At the DFT (PBEsol) level, MnAu2Sn [Fm-3m] (-0.75% uniaxial strain along [111]) shows an orbital magnetic moment of the most magnetic element of -0.007 μB, an energy relative to the unstrained structure of 0.301 meV/atom and an applied uniaxial stress (σ > 0 for tension) of -0.685 GPa.
Measurements on C6H8Cl2N2Pd (P2/c) find a = 7.073, b = 10.408, c = 6.702 Å (single crystal, 296 K, single-crystal X-ray diffraction, on the paper's own axes). At the r2SCAN+rVV10 level, C6H8Cl2N2Pd [P2/c] shows a lattice parameter a of 6.910 Å, a unit-cell edge length b of 10.36 Å, a cell length c of 6.579 Å, a calculated density of 2.242 g/cm^3, a nearest-neighbor distance averaged over all atoms of 1.277 Å and an interaxial angle β in the conventional cell of 116.1 degrees.